First-principles data

When ordered Hf0.5Zr0.5O2 (Pc) is calculated with vdW-DF3-opt2, the average volume per atom is 11.2 A^3/atom.
We ran PET-OMAD-S (machine-learned potential) on TiHgCu2S4 (I-42m) and found that its average volume per atom is 19.6 A^3/atom.
We ran LDA on In2N (P63mc) and found that its average volume per atom is 16.4 A^3/atom.
When Cu2LiY3 (P4/mmm) is calculated with HSE06, the average volume per atom is 22.7 A^3/atom.
We ran AM05 on Ni3IrY2 (R-3m) and found that its average volume per atom is 15.4 A^3/atom.
We ran GGA-PBEsol on HfGeS4 (I4_1/a) and found that its average volume per atom is 18.9 A^3/atom.
We ran vdW-DF3-opt2 on silver iodate (AgIO3) (R3m) and found that its average volume per atom is 16.9 A^3/atom. Experiment gives AgIO3 (Pca21) a volume of 15.94 Å³/atom (diffraction).
We ran GFN1-xTB (tight binding) on ordered Sn0.5Ge2.5C (R3m) (+0.75% (0001) biaxial strain) and found that its average volume per atom is 19.7 A^3/atom.